We ran DFT-PBE on GeSiSn₃ (space group Pm) (remark: doubtful: it includes the strain energy of another functional's geometry) and found that its formation enthalpy is 0.10 eV atom⁻¹.
We ran DFT-PBEsol on RhO2 (space group P42/mnm) and found that its formation enthalpy is -0.89 eV atom⁻¹. Measurements on it find a formation enthalpy of -244.9 kJ/mol (powder, 298.15 K, solid-state EMF cell).